First-principles data

crystal, space group, system, theory, remark, result, lab value
SnMn₃, #194, at 4 GPa, r2SCAN, doubtful, orbital moment of the most magnetic element 0.007 μB, -
Ga4AlN3As2, Cm, on the lattice of In4AlN3As2, HSE06, -, theoretical band gap 0.0 eV, -
Cd₃SSe₂, #156, -, TPSS, doubtful: it includes the strain energy of another functional's geometry, formation energy -0.6 eV/atom, -
RhPb2, Fm-3m, -, PET-OMat-S (machine-learned potential), -, longitudinal speed of sound in a polycrystal 2.643 km/s; transverse speed of sound in a polycrystal 0.616 km/s; elastic Debye temperature 71.63 K, -
Zn₄Cd₂S₂TeSe₃, #8, -, r2SCAN, -, hole mass (harmonic mean over directions) 0.299 m_e, -
MoSbBi, #12, -, optB88-vdW, -, density of states within about 0.2 eV of the Fermi level 0.530 states/eV per atom, -
NbFePb₂O₆, #225, -, r2SCAN, not the ground state, theoretical band gap 1.1 eV, "PbFe0.5Nb0.5O3 (perovskite, Cm): band gap 2.67 eV (ceramic)"
AlCr₂YO₆, #146, R3 order with 62% unlike pairs, PBEsol+DMFT, not the ground state, theoretical band gap 2.7 eV, -